| Formula | Space group | Case | Functional | Remark | Result | experimental value |
|---|---|---|---|---|---|---|
| rhombohedral ordered Mg0.5Cd0.5S | R3m, no. 160 | - | PBE | - | volume 24.5 Å³/atom | - |
| monoclinic ordered Si0.25Ge0.75O2 | C2, no. 5 | under biaxial strain of -1.6% in the (010) plane | GLLB-SC | - | calculated band gap 6.57 eV | - |
| monoclinic AlLaO8Ta2 | C2, no. 5 | - | MACE-MPA-0 (machine-learned potential) | - | formation energy -3.12 eV/atom | - |
| zinc-blende ZnSe | F-43m | - | PBE+D3(BJ) | - | calculated band gap 1.31 eV | band gap 2.7 eV (p-type) |
| rhombohedral ordered In0.5Ga0.5P0.5Sb0.5 | R3m, no. 160 | - | r2SCAN | - | calculated smallest direct gap 0.362 eV | - |
| h-BN | - | - | LDA | - | volume 8.7 Å³/atom | volume 9.04 Å³/atom (diffraction) |
| orthorhombic B2CoFeNi2 | Fmm2, no. 42 | +2.4% uniaxial strain parallel to [010] | PBEsol | - | volume 8.6 Å³/atom | - |
| RuCo3NiSi10 | Cm | at 8 GPa | r2SCAN | doubtful: the cells may differ in a second way, such as a distortion that only some of them made, so their differences needn't come from the stated change | density of states within about 0.4 eV of the Fermi level 0.254 states/eV per atom | - |
| orthorhombic ordered InP0.25As0.75 | Amm2, no. 38 | - | r2SCAN | - | volume 27.8 Å³/atom | - |
| trigonal C2N2Nb3Zr | P-3m1, no. 164 | P-3m1 chemical order, 25% hetero-pairs | r2SCAN | - | density 7.766 g/cm³; mean distance to the nearest neighbour 2.226 Å; lattice constant a 3.085 Å; lattice constant c 21.90 Å | - |
| ClCuTe2 | - | two-dimensional (2D) nanosheet | PBEsol | - | lattice constant a 5.067 Å; lattice constant b 7.960 Å; mean distance to the nearest neighbour 2.404 Å; height between the outermost atoms 2.797 Å; shortest distance from Te to its first shell of neighbours 2.511 Å; longest distance from Te to its first shell of neighbours 2.834 Å | - |
| orthorhombic AsNbO4 | Pnna, no. 52 | - | PBEsol | - | volume 13.3 Å³/atom | - |
| monoclinic ordered GaP0.4As0.2Sb0.4 | Cm, no. 8 | -4.5% axial strain along [001] at fixed cross-section | PBEsol | - | energy relative to the unstrained cell 22.11 meV/atom; uniaxial stress, positive in tension -6.622 GPa | - |
| hexagonal Eu3Nd2Sb3 | P63/mcm, no. 193 | - | PBE+U | - | lattice constant a 9.440 Å; lattice constant c 6.889 Å | - |
| monoclinic GeN8Si4Zr | Pm, no. 6 | +3% uniaxial strain parallel to [001] | GFN1-xTB (tight binding) | - | energy relative to the unstrained cell 4.080 meV/atom; uniaxial stress, positive in tension 3.583 GPa | - |
| monoclinic ordered Sr0.5Ca0.5Pd2As2 | C2/m, no. 12 | - | SevenNet-0 (machine-learned potential) | - | volume 20.0 Å³/atom | - |
| hexagonal B2C2Cd3Sn3 | P-6m2, no. 187 | under biaxial strain of -0.8% in the (0001) plane | PBE | - | lattice constant a 3.840 Å; lattice constant c 14.26 Å; density 6.740 g/cm³; mean distance to the nearest neighbour 2.337 Å; shortest distance from C to its first shell of neighbours 2.217 Å; longest distance from C to its first shell of neighbours 2.544 Å | - |
| monoclinic IInTe | P21/c, no. 14 | - | GLLB-SC | - | mean electron effective mass 1.29 m_e | - |
| spinel CoNi2S4 | Fd-3m, no. 227 | under 4 GPa | PBE | - | density of states within about 0.4 eV of the Fermi level 0.476 states/eV per atom | - |
| orthorhombic ordered Ta0.5Nb0.5As | Imm2, no. 44 | biaxially strained by +1% in the (001) plane, cell otherwise fixed | optB88-vdW | - | energy relative to the unstrained cell 4.495 meV/atom; mean in-plane stress, positive in tension 3.902 GPa | - |
| orthorhombic CrNbO4 | Cmmm, no. 65 | +0.75% uniaxial strain parallel to [010] | PBE | - | net magnetic moment 0.50 μB/atom | - |
| trigonal S | P3221, no. 154 | - | PBEsol | - | elastic constant C33 120.1 GPa; elastic constant C44 7.30 GPa; Poisson's ratio (Hill average) 0.255 | S (amorphous, glassy): Poisson's ratio 0.379 (273 K) |
| tetragonal Co7Mn | P4/mmm, no. 123 | - | PBEsol | - | lattice constant a 3.456 Å; lattice constant c 6.909 Å; density 9.406 g/cm³; mean distance to the nearest neighbour 2.440 Å | - |
| alpha-NaMnO2 | C2/m | - | PBEsol | - | mean distance from the Mn site to its 6 nearest neighbours 2.085 Å | - |
| rhombohedral CaFNSr | R3m, no. 160 | under biaxial strain of +1% in the (0001) plane | PBEsol | - | lowest optical phonon at the zone centre (negative if imaginary) 119.3 cm⁻¹; mean electronic relative permittivity 4.628; long-wavelength refractive index (mean over directions) 2.151 | - |
| HfTaC2 | R-3m | - | SCAN | - | density of states within about 0.2 eV of the Fermi level 0.273 states/eV per atom; mean Fermi velocity 7.674 10⁵ m/s | - |
| tetragonal KLaO4Ti | P4/nmm, no. 129 | under biaxial strain of -0.8% in the (001) plane | SevenNet-0 (machine-learned potential) | - | energy relative to the unstrained cell 0.848 meV/atom; mean in-plane stress, positive in tension -1.176 GPa | - |
| Cd5S3Se2 | Cm | -3% biaxial strain in the (001) plane | r2SCAN | - | mean electron effective mass 0.12 m_e | - |
| rhombohedral Co3PtRh | R3m, no. 160 | - | r2SCAN+rVV10 | - | density of states within about 0.2 eV of the Fermi level 0.861 states/eV per atom; spin polarisation near the Fermi level -55.87 %; largest spin moment on one atom 2.051 μB | - |
| GaN | - | - | PBEsol | - | volume 11.4 Å³/atom | volume 11.52 Å³/atom (diffraction) |
| InYO3 | P3m1 | - | PBE | - | volume 13.4 Å³/atom | InYO3 (P63cm): volume 13.86 Å³/atom (diffraction) |
| rhombohedral Al4C2Ge | R3m, no. 160 | under 6 GPa | PBE | - | volume 13.8 Å³/atom | - |